Compound; Symmetry; System; Theory; Result; experiment
NiO; -; sheet; revPBE; "density of states within about 0.4 eV of the Fermi level 0.900 states/eV per atom; spin polarisation near the Fermi level -57.99 %; largest spin moment on one atom 1.015 μB"; -
NbW3Se8; P-6m2; under biaxial strain of +3% in the (0001) plane, other dimensions fixed; GFN1-xTB (tight binding); "density of states within about 0.4 eV of the Fermi level 0.292 states/eV per atom; energy relative to the unstrained cell 18.31 meV/atom; mean in-plane stress, positive in tension 4.957 GPa"; -
TaNb2V3N6; Pm; -; GGA-PBE; density of states within about 0.4 eV of the Fermi level 0.174 states/eV per atom; -
TaNb2TiCo8; P3m1; uniaxial ε_[0001] = +1.5%, ε⊥ = 0; GGA-PBE; "density of states within about 0.4 eV of the Fermi level 1.518 states/eV per atom; spin polarisation near the Fermi level -10.45 %; largest spin moment on one atom 0.825 μB; energy relative to the unstrained cell 3.060 meV/atom; uniaxial stress, positive in tension 5.397 GPa"; -
DyLaRu6C4; P6/mmm; (11-20) biaxial strain, ε = +1.2%; r²SCAN; "density of states within about 0.4 eV of the Fermi level 0.468 states/eV per atom; spin polarisation near the Fermi level -19.02 %; largest spin moment on one atom 4.862 μB"; -
Si2CGe; P3m1; under biaxial strain of +1% in the (0001) plane, other dimensions fixed; GFN1-xTB (tight binding); "density of states within about 0.4 eV of the Fermi level 0.095 states/eV per atom; energy relative to the unstrained cell 2.290 meV/atom; mean in-plane stress, positive in tension 2.236 GPa"; -
In2AlN2As; Pm; -1.6% biaxial strain in the (010) plane; revPBE; density of states within about 0.4 eV of the Fermi level 0.083 states/eV per atom; -
ordered CoNiSi0.5Ge0.5; Pm; -; GGA-PBEsol; density of states within about 0.4 eV of the Fermi level 0.749 states/eV per atom; -
tetragonal spinel ZnV2O4; -; uniaxial ε_[110] = +2.4%, ε⊥ = 0; LDA; "density of states within about 0.4 eV of the Fermi level 0.707 states/eV per atom; largest spin moment on one atom 1.485 μB"; unstrained ZnV2O4 (I41/amd): ordered moment = 0.65 μB (for V, 1.8 K, neutron powder diffraction)
ordered SnTiS3.5Se0.5; P3m1; -; LDA; density of states within about 0.4 eV of the Fermi level 0.450 states/eV per atom; -
NiCo2Se4; Fd-3m; -; RPBE; density of states within about 0.4 eV of the Fermi level 0.500 states/eV per atom; -
high-temperature V3O5; C2/c; -3% biaxial strain in the (001) plane; GGA-PBEsol; "density of states within about 0.4 eV of the Fermi level 0.674 states/eV per atom; spin polarisation near the Fermi level 60.72 %; largest spin moment on one atom 1.450 μB; mean in-plane stress, positive in tension -7.541 GPa"; unstrained V3O5 (P2/c): ordered moment = 0.67 μB (for V, 1.5 K, neutron powder diffraction)